Formula & Space group & System & Theory & Remark & Result & expt. \\
\hline
monoclinic Cs2H2SSe & Pm & - & PBEsol & - & lowest optical phonon frequency at Γ (imaginary shown as negative) 14.55 1/cm; mean clamped-ion dielectric constant 3.086; long-wavelength index of refraction (isotropic average) 1.757 & - \\
monoclinic GaBiTeSe & Cm & - & r2SCAN & - & formation energy per atom -0.26 eV/atom & - \\
B2 MnPd & Pm-3m & -1.2% biaxial strain in the (001) plane & HSE06 & not the ground state; doubtful & E(ε) − E(0) -7.846 meV per atom & - \\
trigonal BaMgZn2Ga2 & P-3m1 & - & r2SCAN & - & computed band gap 0.00 eV & - \\
triclinic CuGeF6 & P-1 & -0.5% biaxial strain in the (001) plane & HSE06 & - & lowest optical phonon frequency at Γ (imaginary shown as negative) 92.19 1/cm & - \\
trigonal Ni2In3 & P-3m1 & -0.8% uniaxial strain along [11-20] & MACE-MPA-0 (machine-learned potential) & - & V/N 18.2 A^3/atom & unstrained Ni2In3 (P-3m1): volume 17.65 Å³/atom (diffraction) \\
HgMg3Te3Se & R3m & - & HSE06 & - & computed band gap 1.97 eV & - \\
trigonal Lu2H2ClI3 & P3m1 & - & rVV10 & - & formation energy per atom -1.47 eV/atom & - \\
rhombohedral BaPdInGa & R3m & - & r2SCAN+SOC & - & DOS near EF (about ±0.2 eV) 0.704 states/eV per atom; average band velocity magnitude at EF 4.329 10⁵ m/s & - \\
tetragonal Y5In & P4/mmm & - & r2SCAN & - & computed band gap 0.00 eV & - \\
monoclinic Li2InGaSe2Te2 & C2 & - & r2SCAN+rVV10 & - & computed min. direct gap 2.162 eV & - \\
tetragonal ordered Mg0.8Cd0.2S & I-4m2 & - & HSE06 & doubtful: it includes the strain energy of another functional's geometry & formation energy per atom -1.41 eV/atom & - \\